ordered HgS0.5Se0.5(11-20) slab [P3m1], 6.4 Å thin film; GGA-PBEsol; ionization energy: 5.67 eV
Ge9 Si2 Sn1 [P3m1], Sb incorporated on the Sn sublattice (Sb_Sn), on 1 of 4 sublattice sites; GGA-PBEsol; substitution energy: 0.37 eV
AlAs (aluminium arsenide); GGA-PBE; bulk modulus: 67 GPa; vs experiment: bulk modulus 77 GPa (zincblende)
Bi1 Sb1 Se1 Te2 [P2/m]; r2SCAN+D3(BJ); hole mass (harmonic mean over directions): 0.165 m_e
Mo1 Si6 W2 [C222]; GGA-PBE; volume: 13.6 Å³/atom
ordered Cu2Sb0.5As0.5 [P4mm], neutral Cu-site vacancy (V_Cu) (next to 2 As, 8 Cu and 2 Sb), 24-atom cell, chemical potentials of the pure elements; PET-OMAD-S (machine-learned potential); formation energy: 0.19 eV
Li2 Nb1 O6 Ta1 [R-3]; WC; hole mass (harmonic mean over directions): 1.786 m_e
Ba1 O12 Pb1 Sn4 Sr2 [P4/mmm]; MS2 (remark: doubtful: it includes the strain energy of another functional's geometry); formation energy: -2.23 eV/atom
LiCrSSe [R3m], neutral Li interstitial, 28-atom cell; GGA-PBE; net spin moment of the cell: 22 μB; largest spin moment on one atom: 2.883 μB
FeCl2 (iron dichloride) [P4_2/mnm]; MACE-MPA-0 (machine-learned potential) (remark: not the ground state); volume: 22.3 Å³/atom; vs experiment: FeCl2 (R-3m): volume 21.91 Å³/atom (diffraction)
C1 Ga2 S1 [R3m], Cd incorporated on the Ga sublattice (Cd_Ga) (3-fold site), on 1 of 14 sublattice sites; GGA-PBEsol (remark: doubtful); lattice constant a: 3.495 Å; lattice constant c: 18.40 Å; mean distance from the doped site to its 3 nearest neighbours: 2.248 Å; change in volume per atom: 2.271 %
Ru1 Y3(010) slab [Pnma], 9.1 Å thin film; PET-OMat-S (machine-learned potential); surface energy: 0.76 J/m2
As2 S1 Te2 [Cm]; GGA-PBEsol; volume: 25.6 Å³/atom
tetragonal tungsten silicide [I4/mmm]; MS2; density of states within about 0.4 eV of the Fermi level: 0.132 states/eV per atom
S phase (MgCuAl2), (001) surface plane, 3.5 Å thin film; GGA-PBE; density of states within about 0.2 eV of the Fermi level: 0.787 states/eV per atom
Mg3P2 (trimagnesium diphosphide) [P-3m1], (11-20) surface plane, 6.2 Å thin film; GGA-PBEsol; mean distance to the nearest neighbour: 2.551 Å; distance between the film's outermost nuclei: 4.377 Å; shortest distance between two atoms: 2.503 Å